Simulation summary

Calculations on the (100) surface of SrSnS2F [P4/nmm] (7.8 Å film) with r2SCAN yield a VBM depth below vacuum of 5.33 eV.
Calculations on CsAgSnCl6(11-20) surface [#149] (slab thickness = 6.8 Å) with HSE06 yield a VBM depth below vacuum of 7.40 eV.
With HSE06, we obtain for HfMoGe(0 0 1) surface [#62] (slab thickness = 12.4 Å) (remark: doubtful: it includes the strain energy of another functional's geometry) a specific surface energy of 2.40 J/m².
With r2SCAN, we obtain for Hf2TiMoSi2(1 0 0) surface [#11] (slab thickness = 13.8 Å) a density of states N(E) averaged over approximately EF ± 0.2 eV of 0.545 states/eV per atom.
Calculations on La substituting for Nb in Nb3Se4 [P63/m] (1 in 12) with r2SCAN yield a unit-cell parameter c of 3.558 Å, a doped-site bond distance d_avg, averaged over the 8 nearest neighbours of 3.056 Å and a per-atom volume change ΔV/V0 of 6.420 %.
Calculations on a neutral O vacancy (next to 4 Li and 2 Ru) in Li3RuO4 [P2/c] (32-atom cell) with HSE06 yield a calculated largest gap near EF of 2.016 eV, a calculated E_LUMO − E_HOMO of 2.016 eV, a total spin magnetic moment of the cell of 0.000 μB and a largest single-site spin moment (m_max) of 1.806 μB.
With mBEEF, we obtain for V4PS8 [#216] a density of states N(E) averaged over approximately EF ± 0.4 eV of 0.390 states/eV per atom, a spin polarisation in the vicinity of the Fermi level of -59.18 % and a largest single-site spin moment (m_max) of 1.048 μB.
With rVV10, we obtain for a two-dimensional (2D) nanosheet of rhenium ditelluride (ReTe2) [#2] (2-layer-thick film) a VBM depth below vacuum of 4.70 eV.
With r²SCAN+D3(BJ), we obtain for Hg2ZnTe3 [I-4m2] a formation energy of -0.28 eV atom⁻¹.
Calculations on substitutional carbon on the nitrogen site (next to 3 Ga and 1 In) in In4Ga3AlN8 [#35] (site fraction 1/16) with HSE06 yield a substitution energy of 3.55 eV.
Calculations on neutral antisite phosphorus on the vanadium sublattice in CrVO4-type PVO4 [#63] (36-atom simulation cell) with r2SCAN (remark: not the ground state) yield a total spin magnetic moment of the cell of 10 μB and a largest single-site spin moment (m_max) of 1.662 μB.
Calculations on V2WRh(1 1 0) surface [#123] (slab thickness = 6.4 Å) with SevenNet-0 (machine-learned potential) yield a specific surface energy of 2.69 J/m².
With optB88-vdW, we obtain for neutral antisite copper on the calcium sublattice (next to 6 Au and 2 Cu) in Ca6Au5Cu [#12] (36-atom simulation cell) a density of states N(E) averaged over approximately EF ± 0.4 eV of 0.596 states/eV per atom.
With GW (G₀W₀@r²SCAN), we obtain for Zn3In2Ge3N8 [#6] a calculated largest gap near EF of 1.165 eV and a calculated E_LUMO − E_HOMO of 1.165 eV.
With r2SCAN, we obtain for substitutional fluorine on the oxygen site (next to 3 Lu) in La2LuScO6 [#187] (site fraction 1/24) a total spin magnetic moment of the cell of 1 μB and a largest single-site spin moment (m_max) of 0.051 μB.
With v2-sregTM, we obtain for a neutral Zr vacancy in ZrGa2Al [I-4m2] (36-atom cell) a density of states N(E) averaged over approximately EF ± 0.4 eV of 0.339 states/eV per atom.
With HISS+SOC, we obtain for the (101) surface of HgGa2Po4 [I-42m] (16.5 Å film) a calculated band gap of 0.41 eV.
Calculations on roquesite (copper indium disulfide) with HSE06 yield a calculated largest gap near EF of 1.292 eV and a calculated E_LUMO − E_HOMO of 1.292 eV. In the lab, it shows a band gap of 1.54 eV (chalcopyrite).
Calculations on a (1 0 0)-oriented surface of magnesium selenate (MgSeO4) [#82] (slab thickness = 13.5 Å) with LDA yield an electron affinity χ of 5.25 eV.
Calculations on substitutional titanium on the vanadium site in Ag2VAsO6 [#2] (site fraction 1/4) with HSE06 yield a substitution energy of -0.12 eV.
Calculations on the neutral zirconium vacancy in ZrPd2Si2 [#36] (30-atom simulation cell) with HSE06 yield a density of states N(E) averaged over approximately EF ± 0.4 eV of 0.327 states/eV per atom.
Calculations on the (010) surface of Cu2SnS3 [Imm2] (5.7 Å film) with PBEsol yield an electron affinity χ of 4.66 eV.
Calculations on a two-dimensional (2D) nanosheet of Hf2Zr2SnS10 [#12] (1-layer) with rVV10 yield a harmonic average of the effective mass of holes over crystal directions of 0.381 mₑ.
Calculations on Cd2ZnSe3(1 1 0) surface [#36] (slab thickness = 12.3 Å) with HSE12 yield a calculated Eg^dir of 2.650 eV. Experimentally, bulk Cd2ZnSe3 (alloy, P63mc) has a band gap of 1.99 eV (295 K, photoluminescence).
Calculations on SrPtZn [#62] with r²SCAN-L yield a density of states N(E) averaged over approximately EF ± 0.4 eV of 0.346 states/eV per atom.
Calculations on TiTaMoRh(1 1 0) surface [#216] (slab thickness = 11.1 Å) with HSE06 yield a calculated band gap of 0.00 eV.
Calculations on substitutional nickel on the copper site (site 3 of 3) in Cu3Ga3Se2Te4 [#5] (dopant: Ni, 8.33%) with revPBE0 (remark: doubtful: differences from other cells or methods may come from unequal k-meshes, smearings or other settings) yield a calculated largest gap near EF of 1.919 eV and a calculated E_LUMO − E_HOMO of 1.919 eV.
Calculations on La8P4Se3 [#12] with PET-OMat-S (machine-learned potential) yield an incompressibility of 59 GPa.
With SevenNet-0 (machine-learned potential), we obtain for neutral antisite copper on the gold sublattice in AuCuSn3 [#2] (30-atom supercell, referenced to the pure elements) a ΔEf of 0.59 eV.
With LDA, we obtain for neutral interstitial scandium in ScAlGe [#129] (24-atom supercell, referenced to the pure elements) (remark: doubtful: it includes the strain energy of another functional's geometry) a ΔEf of 3.34 eV.
Calculations on neutral antisite nickel on the copper sublattice in Ru2Ni3CuAl6 [#99] (48-atom simulation cell) with PBEsol yield a density of states N(E) averaged over approximately EF ± 0.4 eV of 0.452 states/eV per atom.
With PBEsol, we obtain for neutral antisite chromium on the copper sublattice in copper chromium disulfide (CuCrS2) [#160] (28-atom supercell, referenced to the pure elements) a ΔEf of 0.74 eV.